Calculated properties

[HSE06@PBE] ordered Sr0.5Ca0.5F2 (R-3m): calculated band gap = 9.13 eV
[WC] Cu4AuAgSn4 (Pm), on the lattice of Pd4AuAgSn4: calculated band gap = 0.00 eV
[GFN1-xTB (tight binding)] alpha-Si3N4 (P31c): calculated band gap = 4.78 eV [observed: optical gap = 5.6 eV (powder, diffuse reflectance edge)]
[DFT-PBEsol] Cd2PtZn (P4/mmm), -3.6% biaxial strain in the (001) plane: calculated band gap = 0.00 eV
[AM05] ScBP2 (P-3m1), at 2.5 GPa: calculated band gap = 0.00 eV
[GW (G0W0@PBE)] TiO2-II (Pbcn), +1.6% uniaxial strain along [001]: calculated band gap = 3.95 eV [observed: TiO2 (Pbcn): band gap = 3.18 eV (powder, nanostructure, valence-loss EELS and UV-VIS diffuse reflectance)]
[PBEsol0] PbSiC2 (P63mc): calculated band gap = 2.35 eV
[optB86b-vdW] WMoS2Se2 (Pm): calculated band gap = 0.76 eV [observed: WMoS2Se2 (alloy, P63/mmc): optical gap = 1.74 eV (nanostructure, UV-Vis absorbance)]
[DFT-PBEsol] Ti3AlC2 MAX phase, -1.5% uniaxial strain along [0001]: calculated band gap = 0.00 eV [observed: unstrained Ti3AlC2 (MAX phase, P63/mmc): band gap = 0 eV (a metal, no gap)]
[DFT (LDA)] ZnAl (Cm): calculated band gap = 0.00 eV
[DFT (LDA)] MgCd3Te4 (P3m1), +2% uniaxial strain along [11-20]: calculated band gap = 0.90 eV
[revPBE] In2AlPAs2 (P3m1): calculated band gap = 0.64 eV
[DFT-r2SCAN] HfZr2GeO8 (Amm2): calculated band gap = 3.18 eV
[DFT (LDA)] AgCl (P63/mmc): calculated band gap = 1.05 eV [observed: AgCl (Fm-3m): band gap = 3.2 eV (298 K)]
[HSE06@PBE] In2O3 (C2/m), +1% uniaxial strain along [001]: calculated band gap = 2.45 eV [observed: unstrained In2O3 (Ia-3): optical gap = 3.7 eV (roughly, the onset of strong absorption, above a weak onset, at an unstated temperature)]
[PBEsol+D3(BJ)] CdSn5O6 (Cm), at 10 GPa: calculated band gap = 0.00 eV
[revPBE] Bi2Ga2SeS3Te2, 2D sheet: calculated band gap = 0.35 eV
[WC] TaGaP (P-62m), +1.5% uniaxial strain along [0001]: calculated band gap = 0.00 eV
[DFT-PBE] diamond (C): calculated band gap = 4.12 eV [observed: band gap = 5.5 eV (diamond, bulk)]
[DFT-HSE06] Se (P3121), -2.25% biaxial strain in the (0001) plane, other dimensions held: calculated band gap = 0.97 eV [observed: unstrained Se (P3121): band gap = 1.8 eV (0 K)]
[PBE0@PBE] PbZnSSe (P3m1), -0.75% uniaxial strain along [1-100] (remark: doubtful: the step to a band edge, which was taken from another method's bands, may not hold here): calculated band gap = 1.13 eV
[revPBE] ordered CdS0.5Se0.5 (Pmn21): calculated band gap = 0.84 eV
[mBJ] Sr2TiSnO6 (P4/mmm): calculated band gap = 3.73 eV
[PBE0@PBE] Ag2TaNbO6 (R3): calculated band gap = 4.71 eV
[HSE06@PBE] Hf3ZrS4Se4 (P3m1), +2.4% biaxial strain in the (0001) plane: calculated band gap = 1.53 eV
[MS2] Cu3TaSe2S2 (Cmm2): calculated band gap = 1.80 eV
[GW (G0W0@LDA)] ordered ZnS0.5Se0.5 (P3m1), -4.5% biaxial strain in the (0001) plane: calculated band gap = 1.99 eV
[LDA (VWN)] Hf2TiNb2N5 (Immm): calculated band gap = 0.00 eV
[DFT-r2SCAN] Cd4S2SeTe (Cm), -1% biaxial strain in the (001) plane: calculated band gap = 0.85 eV
[DFT-HSE06] In2GaAl2P5 (R3m), +1.2% uniaxial strain along [1-100]: calculated band gap = 1.92 eV
[PBE0@PBE] LiNbO3 (C2/m): calculated band gap = 6.14 eV [observed: LiNbO3 (trigonal, R3c): band gap = 4.0 eV]
[DFT-HSE06] ordered InP0.5Sb0.5 (P-4m2): calculated band gap = 0.00 eV